Simulation summary

r2SCAN predicts that Gd2Cu2Tl (P4/mbm) has a largest atomic magnetic moment of 7.18 Bohr magnetons, a net magnetization of 1.64 T, a magnitude of the spin polarization at the Fermi level of 3 % and a magnetic energy difference ΔE = E$_{other}$ − E$_{FM}$ (lowest-energy other order) of 16 meV per magnetic atom.
r2SCAN predicts that LuN (Fm-3m) has an atomic volume of 13.3 Å³ per atom. In the lab, it shows a volume of 13.53 Å³/atom (diffraction).